First-principles data

ordered Mg0.75Zn0.25S0.25Te0.75 (#160) by GGA-PBEsol → calculated smallest direct gap 1.522 eV
MgN2Ti (#62) by GGA-PBEsol → calculated band gap 0.6 eV
PdV3 (#223), using the V3Ni cell parameters by BEEF-vdW → density of states within about 0.2 eV of the Fermi level 1.579 states/eV per atom
CsLiZrF6 (P312) by r²SCAN → hole mass (harmonic mean over directions) 2.471 m_e
Au8F6S (#148) by B3LYP+SOC → calculated smallest direct gap 1.784 eV
ordered In2S2Te0.5Se0.5 (#44) by HSE06 → calculated smallest direct gap 2.472 eV
Ga4PAs3 (P-43m) by LC-ωPBE → calculated smallest direct gap 6.010 eV; vs lab value: Ga4PAs3 (alloy, F-43m): band gap 1.72 eV (film, photoluminescence)
Co6MoTi (#123) by HSE06 (remark: doubtful: it includes the strain energy of another functional's geometry) → formation energy 0.4 eV per atom